Computed values

According to HSE06@PBE, spinel ZnIn2O4 (space group Fd-3m) has a theoretical band gap of 2.64 eV. At the HSE06 level, ε-FeSi (space group P213) (+0.5% biaxial strain in the (111) plane) (remark: doubtful: the k-points may have missed a band edge, or a crossing of bands) shows a theoretical band gap of 1.44 eV. Experiment gives unstrained FeSi (cubic B20, P213) a band gap of 0.07 eV (single crystal, infrared reflectivity).